Simulation summary

Q: What does PBEsol give for B2PAs (R3m, No. 160) (biaxial ε_∥ = -1.2%, (10-10) plane)?
A: The unit cell dimension c is 15.92 angstrom, the crystallographic density D_x is 4.297 g/cc, the average nearest-neighbor distance is 1.964 angstrom, the minimum first-shell distance around As is 2.017 angstrom, the maximum first-shell bond length around arsenic is 2.056 angstrom and the relative change in the (10-10) interplanar spacing is 0.380 %.

Task: estimate the HSE06 result for PbGe14Si (P3m1, No. 156) (at 1 GPa).
Answer: N(E) within ~0.4 eV of E_F 0.074 states/eV per atom

Q: What does MS-PBEl give for SrCuBi (P-6m2)?
A: The atomic volume is 29 Å³ per atom.

Q: What does PBEsol give for Fe7Sn (I4/mmm)?
A: The atomic volume is 12 Å³ per atom.

Q: What does r2SCAN give for TaRuCoPt (Pmmm, No. 47)?
A: The N(E) within ~0.2 eV of E_F is 0.544 states/eV per atom and the Fermi velocity averaged over the Fermi surface is 4.232 10⁵ m/s.

Task: estimate the r2SCAN+D4 result for C10H6F6N2O2 (P-1, No. 2).
Answer: atomic volume 10 Å³ per atom
As measured, it has a volume of 10.64 Å³/atom (294 K, diffraction).

Task: estimate the MACE-MPA-0 (machine-learned potential) result for Bi2RuAlO6 (R-3, No. 148) (biaxial ε_∥ = +1.5%, (0001) plane).
Answer: atomic volume 12 Å³ per atom

Task: estimate the r2SCAN result for Cs2SnPbSe6 (P1, No. 1) ((001) biaxial strain, ε_∥ = +2%, ε_⊥ = 0).
Answer: average nearest-neighbor distance 2.790 angstrom, minimum first-shell distance around Se 2.391 angstrom and maximum first-shell bond length around selenium 2.855 angstrom

Task: estimate the PBEsol+DMFT result for Ta2W9Mo (P-3m1, No. 164).
Answer: largest paramagnetic-state d-shell local moment at long times 0.050 μB, instantaneous d-shell moment (maximum over sites) 1.710 μB and quasiparticle mass renormalisation 1.006

Task: estimate the r2SCAN result for Ti4IrNi3 (R-3m, No. 166).
Answer: N(E) within ~0.2 eV of E_F 1.159 states/eV per atom

Q: What does rVV10 give for TiCl2 (Fmm2, No. 42) (biaxial ε_∥ = +0.5%, (010) plane)?
A: The atomic volume is 20 Å³ per atom.

Q: What does PBEsol give for Na4HClBr2 (P2/m, No. 10)?
A: The polycrystalline transverse sound velocity is 2.179 km/s and the elastic-constant Debye temperature T_D is 255.3 K.

Task: estimate the PBEsol result for Ba2Bi2O7 (Imma).
Answer: formation energy from the elements -1.8 eV atom⁻¹

Task: estimate the BEEF-vdW result for Nb7Ni (Im-3m, No. 229) (in the V7Ni lattice).
Answer: bulk modulus B 440 GPa

Q: What does PET-OMat-S (machine-learned potential) give for trirutile MnSb2O6 (remark: not the ground state)?
A: The atomic volume is 12 Å³ per atom.
When MnSb2O6 (P321) is measured, the volume is 11.75 Å³/atom (diffraction).

Q: What does r2SCAN give for Mo2IrCo2Pt3 (Pmm2, No. 25)?
A: The atomic volume is 14 Å³ per atom.

Q: What does r2SCAN give for NbNi7 (Fm-3m, No. 225) (remark: doubtful)?
A: The G_H is 86.20 GPa, the VRH Young's modulus is 228.5 GPa, the C11 is 281.4 GPa, the C12 is 186.0 GPa, the C44 is 128.1 GPa and the Poisson's ratio (Hill) is 0.325.

Task: estimate the PBEsol+D3 result for SrAsH (R3m, No. 160).
Answer: orientationally averaged effective hole mass (harmonic average) 0.231 m_0

Q: What does rVV10 give for C14H14N4Se6 (P-1, No. 2)?
A: The formation energy from the elements is 0.0 eV atom⁻¹.

Task: estimate the r2SCAN-L result for Hf8V (I4/mmm).
Answer: N(E) within ~0.2 eV of E_F 1.558 states/eV per atom

Q: What does HSE06 give for TaHg3 (P-6m2) (on the lattice of TaAu3)?
A: The C13 is 164.7 GPa, the C33 is 322.6 GPa, the C44 is 68.98 GPa, the Poisson's ratio (Hill) is 0.364, the longitudinal wave velocity of the polycrystalline aggregate is 4.086 km/s and the polycrystalline transverse sound velocity is 1.890 km/s.

Q: What does PBEsol give for MgCdHg2S4 (Pmm2, No. 25)?
A: The lowest ω_opt(Γ) (< 0 if imaginary) is 26.86 cm^-1.

Q: What does HSE06 give for MgZrPd2 (P6_3/mmc, No. 194)?
A: The C33 is 204.2 GPa, the C44 is 23.52 GPa, the Poisson's ratio (Hill) is 0.382, the longitudinal wave velocity of the polycrystalline aggregate is 4.713 km/s, the polycrystalline transverse sound velocity is 2.058 km/s and the elastic-constant Debye temperature T_D is 264.8 K.

Task: estimate the PBEsol result for Sr2PtZn (R3m).
Answer: N(E) within ~0.2 eV of E_F 0.578 states/eV per atom